First-principles data

Compound & Space group & System & Theory & Remark & Result & measured \\
\hline
MnNiAgCd & P4mm & on the lattice of MnNiAgGa & DFT-PBE & - & theoretical band gap 0.00 eV & - \\
T2 phase W5B2Si & - & - & DFT-PBEsol & - & density of states within about 0.4 eV of the Fermi level 0.521 states/eV per atom & - \\
TiBiO3 & Pm-3m & - & DFT-PBEsol & - & formation energy -2.06 eV/atom & - \\
Ga & Cmce & -3.6% biaxial strain in the (001) plane & MS2 & - & density of states within about 0.2 eV of the Fermi level 0.216 states/eV per atom & - \\
CrPt2B3 & #38 & using the CrNi2B3 cell parameters & SCAN & - & density of states within about 0.4 eV of the Fermi level 0.385 states/eV per atom & - \\
SnSTe & #160 & - & PBE+D3(BJ) & - & density 6.010 g/cm³; mean distance to the nearest neighbour 2.823 Å; lattice constant a 3.552 Å; lattice constant c 21.12 Å; mean distance from the Sn site to its 6 nearest neighbours 2.938 Å & - \\
Ge7Sn & #156 & - & PET-OMat-S (machine-learned potential) & - & formation energy 0.03 eV/atom & - \\
Nb (niobium) & #225 & - & rev-vdW-DF2 & - & theoretical band gap 0.00 eV & Nb (phase not stated): band gap 0 eV (a metal, no gap) \\
MnAl (manganese aluminum) & #221 & using the MnRh cell parameters & DFT (LDA) & - & mean distance to the nearest neighbour 2.558 Å; mean distance from the Al site to its 8 nearest neighbours 2.558 Å & - \\
Sn2Pb3Si3 & #160 & -2% biaxial strain parallel to (0001) & DFT-PBEsol & - & energy relative to the unstrained cell 7.408 meV/atom; mean in-plane stress, positive in tension -1.888 GPa & - \\
LiBiHfSnO6 & #216 & at 9 GPa & hybrid DFT (HSE06) & - & theoretical smallest direct gap 2.591 eV & - \\
ScGaN2 & R-3m & -1% biaxial strain in the (0001) plane & PET-OMat-S (machine-learned potential) & - & energy relative to the unstrained cell 3.061 meV/atom; mean in-plane stress, positive in tension -4.654 GPa & - \\
HfZrN2 & #187 & - & DFT-PBEsol & - & volume 11.6 Å³/atom & - \\
Sr2H2ClBr & P4mm & - & rev-vdW-DF2 & - & mean electron effective mass 0.53 m_e & - \\
C3Si & #160 & - & DFT-PBE & - & theoretical smallest direct gap 3.072 eV & - \\
LaIr5 & P6/mmm & - & DFT-PBEsol & without LO-TO splitting & highest zone-center phonon frequency 196 cm-1 & - \\
V2CoP2 & Pnnm & - & DFT-PBE & - & net magnetic moment 0.00 μB/atom & - \\
LaBi2O4Cl & P4/mmm & +0.75% shear strain between [110] and [001] & DFT-PBEsol & - & hole mass (harmonic mean over directions) 0.993 m_e; energy relative to the unstrained cell 0.017 meV/atom; shear stress 0.092 GPa & - \\
BaSrTi2O6 (BST50) & #123 & - & DFT-PBEsol & - & volume 12.2 Å³/atom & - \\
RbO4Cl & #216 & - & DFT-PBE & - & volume 19.8 Å³/atom & volume 18.65 Å³/atom (diffraction) \\
Cd2SeTe & #156 & - & MACE-MPA-0 (machine-learned potential) & - & lowest optical phonon at the zone centre (negative if imaginary) 31.19 cm⁻¹ & - \\
FeNiB2 & #26 & +1.5% biaxial strain parallel to (001) & DFT-PBEsol & - & volume 7.8 Å³/atom & - \\
TiSi2 (titanium disilicide) & #225 & - & DFT-PBEsol & - & volume 16.9 Å³/atom & TiSi2 (Fddd): volume 14.14 Å³/atom (diffraction) \\
GeSiO4 & #20 & +2% strain along the [001] axis, no transverse cell relaxation & DFT-PBEsol & - & hole mass (harmonic mean over directions) 2.587 m_e; energy relative to the unstrained cell 0.504 meV/atom; uniaxial stress, positive in tension 0.843 GPa & - \\